Simulation summary

DD-RSH-CAM run on RuSeTe (space group #198) finished: calculated widest DOS gap near the Fermi level EF = 1.117 eV, calculated HOMO-LUMO energy gap ΔEHL = 1.117 eV
hybrid DFT (HSE06) run on FeSi-type RuSi (space group P213), Fe substituting for Si, 1 in 16 (remark: doubtful: the cell isn't fully relaxed) finished: calculated widest DOS gap near the Fermi level EF = 0.434 eV, calculated HOMO-LUMO energy gap ΔEHL = 0.000 eV, total spin magnetic moment of the cell = 4 μ_B, maximum atom-resolved spin moment = 3.631 μ_B [experiment: undoped RuSi (P213): band gap = 0.26 eV (electrical transport)]
HISS run on NaKTeBr6 (space group #149) finished: calculated widest DOS gap near the Fermi level EF = 3.573 eV, calculated HOMO-LUMO energy gap ΔEHL = 3.573 eV
hybrid DFT (HSE06) run on KCsSeF6 (space group #149) finished: calculated widest DOS gap near the Fermi level EF = 5.847 eV, calculated HOMO-LUMO energy gap ΔEHL = 5.847 eV
hybrid DFT (HSE06) run on ZnCd6Se3Te4 (space group #8) finished: calculated widest DOS gap near the Fermi level EF = 1.369 eV, calculated HOMO-LUMO energy gap ΔEHL = 1.369 eV
hybrid DFT (HSE06) run on CdPb3SSe3 (space group #1), neutral selenium antisite on the sulfur site, 32-atom cell finished: calculated widest DOS gap near the Fermi level EF = 1.226 eV, calculated HOMO-LUMO energy gap ΔEHL = 1.226 eV
SOGGA11-X run on Cd3BeS4 (space group #215) finished: calculated widest DOS gap near the Fermi level EF = 4.603 eV, calculated HOMO-LUMO energy gap ΔEHL = 4.603 eV
hybrid DFT (HSE06) run on ZnGa2GeO6 (space group P-3m1) finished: calculated widest DOS gap near the Fermi level EF = 1.317 eV, calculated HOMO-LUMO energy gap ΔEHL = 1.317 eV
hybrid DFT (HSE06) run on Mn3Rb2Se4 (space group #72), neutral rubidium self-interstitial, 36-atom cell (remark: not the ground state) finished: calculated widest DOS gap near the Fermi level EF = 1.486 eV, calculated HOMO-LUMO energy gap ΔEHL = 0.544 eV, total spin magnetic moment of the cell = 59 μ_B, maximum atom-resolved spin moment = 4.553 μ_B
DFT (r2SCAN) run on AgTl3Te2 (space group P21/c), neutral Te-on-Tl antisite (8-fold site), 24-atom cell finished: calculated widest DOS gap near the Fermi level EF = 0.753 eV, calculated HOMO-LUMO energy gap ΔEHL = 0.000 eV
hybrid DFT (HSE06) run on Cs2Na3LiAs2 (space group Pm) finished: calculated widest DOS gap near the Fermi level EF = 0.845 eV, calculated HOMO-LUMO energy gap ΔEHL = 0.845 eV
revM06 run on SnGe7Se7Te (space group Pmm2) (remark: doubtful) finished: calculated widest DOS gap near the Fermi level EF = 1.322 eV, calculated HOMO-LUMO energy gap ΔEHL = 1.322 eV
AM05 run on Ga3AlAs4 (space group Pmm2), neutral Al-on-Ga antisite (site 2 of 2), 32-atom cell finished: calculated widest DOS gap near the Fermi level EF = 0.933 eV, calculated HOMO-LUMO energy gap ΔEHL = 0.933 eV [experiment: Ga0.75Al0.25As (alloy, F-43m): band gap = 1.81 eV (film, 300 K, direct, reflectivity)]
PBE0 run on In2SnO5 (space group Cmcm), Ga substituting for In, 1 in 8 finished: calculated widest DOS gap near the Fermi level EF = 3.815 eV, calculated HOMO-LUMO energy gap ΔEHL = 3.815 eV
hybrid DFT (HSE06) run on Ca3MgO4 (space group Cmmm) finished: calculated widest DOS gap near the Fermi level EF = 5.622 eV, calculated HOMO-LUMO energy gap ΔEHL = 5.622 eV
DFT (LDA) run on ZnSc2O4 (space group #160), neutral scandium vacancy (6-fold site), 28-atom cell finished: calculated widest DOS gap near the Fermi level EF = 3.341 eV, calculated HOMO-LUMO energy gap ΔEHL = 0.000 eV
DFT (LDA) run on ZrAg2Sr2S5 (space group #12), neutral zirconium antisite on the strontium site, 30-atom cell (remark: doubtful) finished: calculated widest DOS gap near the Fermi level EF = 0.286 eV
DFT (r2SCAN) run on Pb7Se4Te3 (space group #71), neutral interstitial hydrogen, 28-atom cell finished: calculated widest DOS gap near the Fermi level EF = 0.607 eV, calculated HOMO-LUMO energy gap ΔEHL = 0.000 eV
PBEsol0 run on In2Al5P3Sb4 (space group Cm) finished: calculated widest DOS gap near the Fermi level EF = 1.119 eV, calculated HOMO-LUMO energy gap ΔEHL = 1.119 eV
DFT (r2SCAN) run on Al2Ga4P3As3 (space group #6), neutral phosphorus self-interstitial, 24-atom cell finished: calculated widest DOS gap near the Fermi level EF = 0.737 eV, calculated HOMO-LUMO energy gap ΔEHL = 0.000 eV
DD-PBE0 run on SrSiO3 (space group Pna21) finished: calculated widest DOS gap near the Fermi level EF = 8.373 eV, calculated HOMO-LUMO energy gap ΔEHL = 8.373 eV
DFT (PBEsol) run on orthorhombic strontium stannate (space group #62), substitutional hydrogen on the oxygen site (4-fold site), 1 in 24 finished: calculated widest DOS gap near the Fermi level EF = 2.240 eV, calculated HOMO-LUMO energy gap ΔEHL = 0.000 eV [experiment: SrSnO3 (Pnma): optical gap = 3.88 eV (298 K, direct allowed, undoped sample, UV-visible absorption)]
DFT (LDA) run on Ta4Ba5O15 (space group #164), substitutional tin on the tantalum site (3-fold site), 1 in 4 finished: calculated widest DOS gap near the Fermi level EF = 2.511 eV, calculated HOMO-LUMO energy gap ΔEHL = 0.000 eV [experiment: Ta4Ba5O15 (P-3m1): optical gap = 4.06 eV (undoped)]
DD-PBE0 run on LiCO2 (space group #14), neutral oxygen vacancy (site 2 of 2), 32-atom cell (remark: doubtful) finished: calculated widest DOS gap near the Fermi level EF = 5.502 eV
HISS run on CdSn5O6 (space group P1), Pb substituting for Sn (site 3 of 5), 1 in 15 finished: calculated widest DOS gap near the Fermi level EF = 1.215 eV, calculated HOMO-LUMO energy gap ΔEHL = 1.215 eV
hybrid DFT (HSE06) run on ordered PtS1.5Se0.5, neutral sulfur vacancy (site 1 of 3) in a sheet, 36-atom cell finished: calculated widest DOS gap near the Fermi level EF = 1.095 eV, calculated HOMO-LUMO energy gap ΔEHL = 1.095 eV
BLYP run on Mg3Cd3S4Te2 (space group Cm), neutral Te vacancy (next to 3 Cd and 1 Mg), 36-atom cell finished: calculated widest DOS gap near the Fermi level EF = 1.135 eV, calculated HOMO-LUMO energy gap ΔEHL = 1.135 eV
hybrid DFT (HSE06) run on Ag2In2SeTe3 (space group C2), Si substituting for In, 1 in 8 finished: calculated widest DOS gap near the Fermi level EF = 0.752 eV, calculated HOMO-LUMO energy gap ΔEHL = 0.000 eV
DFT (PBEsol) run on PdKH (space group #63), neutral palladium vacancy, 36-atom cell finished: calculated widest DOS gap near the Fermi level EF = 0.793 eV, calculated HOMO-LUMO energy gap ΔEHL = 0.793 eV
SCAN0 run on zirconium vanadate (space group #205), substitutional lanthanum on the zirconium site, 1 in 4 finished: calculated widest DOS gap near the Fermi level EF = 3.873 eV, calculated HOMO-LUMO energy gap ΔEHL = 0.956 eV, total spin magnetic moment of the cell = 1 μ_B, maximum atom-resolved spin moment = 0.064 μ_B [experiment: undoped ZrV2O7 (Pa-3): optical gap = 2.05 eV (ceramic, 298 K, UV-vis absorption)]
DFT (LDA) run on Zn6S3Se2Te (space group #8), neutral zinc vacancy (next to 1 S, 1 Se and 2 Te), 36-atom cell (remark: doubtful: the result may owe much to the strain of another method's geometry) finished: calculated widest DOS gap near the Fermi level EF = 0.544 eV, calculated HOMO-LUMO energy gap ΔEHL = 0.544 eV
hybrid DFT (HSE06) run on Cu4BaSe3 (space group #63), substitutional chlorine on the selenium site (6-fold site), 1 in 12 finished: calculated widest DOS gap near the Fermi level EF = 1.240 eV, calculated HOMO-LUMO energy gap ΔEHL = 0.000 eV